When Cu2C4N2H4IBr in P1 is calculated with BEEF-vdW, the average volume per atom is 16.1 Å³/atom.
When Ir2RhPt in Pmm2 is calculated with PBEsol, the bulk resistivity at room temperature is 7.0 uOhm cm.
We ran r2SCAN+rVV10 on ScGeSbTe4 in R3m and found that its lowest optical phonon frequency at Γ (imaginary shown as negative) is 33.29 cm-1.
We ran HSE06 on MnNbPt2 in P4/mmm and found that its incompressibility is 190 GPa.
We ran vdW-DF2 on silicon in Ia-3 (-1% equibiaxial strain in (111)) and found that its ΔE vs. the undeformed cell is 2.139 meV/atom and its average in-plane stress (tensile positive) is -1.728 GPa.
When LuScSe2O6F2 in Pm is calculated with r2SCAN, the max. Γ phonon freq. (computed cell) is 878.6 cm-1.
We ran r2SCAN+rVV10 on LiSnSb in P3m1 and found that its calculated electronic band gap is 0.00 eV.
We ran PBEsol on orthorhombic palladium monosilicide (-2.4% equibiaxial strain in (100)) and found that its average volume per atom is 14.2 Å³/atom. Experiment gives unstrained PdSi (Pnma) a volume of 14.65 Å³/atom (diffraction).
We ran GFN1-xTB (tight binding) on Si2CGe in Pmm2 and found that its average volume per atom is 16.9 Å³/atom.
We ran r2SCAN on MgZnO2 in P3m1 (uniaxial ε_[0001] = +4.5%, ε⊥ = 0) and found that its average nearest-neighbour interatomic distance is 1.997 Å, its shortest Zn–X distance (X in the first shell) is 2.010 Å and its largest Zn–ligand distance in the first coordination shell is 2.014 Å.
When VPd7 in I4/mmm (+2% uniaxial strain along [110], other dimensions held) is calculated with MEAM (force field) (remark: without LO-TO splitting), the highest-frequency Γ mode without LO–TO splitting is 240 cm-1.
We ran rev-vdW-DF2 on Nb3Si5As in C2 and found that its ΔHf is -0.46 eV per atom.
We ran r2SCAN on Mn2BiS in R-3m and found that its average volume per atom is 20.8 Å³/atom.
When GdLaO2 in C2/m is calculated with PBEsol, the net magnetic moment μ is 1.70 μB/atom.
We ran r2SCAN+D3(BJ) on Sn4HfS4Se6 in P3m1 (remark: without LO-TO splitting) and found that its highest-frequency Γ mode without LO–TO splitting is 332 cm-1.
We ran r2SCAN on Ca2Ag2Al in Immm and found that its average DOS within approximately ±0.2 eV of the Fermi level is 0.413 states/eV per atom.
We ran HISS on CuGaW2O6 in R3 (-0.8% biaxial strain in the (0001) plane) and found that its calculated electronic band gap is 0.00 eV.
When Sn2GeSi2 in R-3m is calculated with LDA (remark: without LO-TO splitting), the highest-frequency Γ mode without LO–TO splitting is 404 cm-1.
When Ni3Sn-type Ti3In is calculated with vdW-DF (remark: doubtful: it includes the strain energy of another functional's geometry), the relative energy vs. the Pm-3m polymorph is -11.90 meV/atom.
When SiGeS4 in I4_1/a is calculated with MACE-MPA-0+D3(BJ) (machine-learned potential), the ΔHf is -0.54 eV per atom.
We ran PBEsol on Ti3Ir in Fm-3m and found that its incompressibility is 184 GPa.
We ran HISS on RuMoSi4C6 in P3m1 and found that its average DOS within approximately ±0.4 eV of the Fermi level is 0.119 states/eV per atom.
We ran PBEsol+D3(BJ) on AgHSe in Aem2 and found that its calculated electronic band gap is 0.32 eV.
When MgSc2Pd3 in P4/mmm (+3.6% uniaxial deformation along [110]) is calculated with mBEEF, the average volume per atom is 17.4 Å³/atom.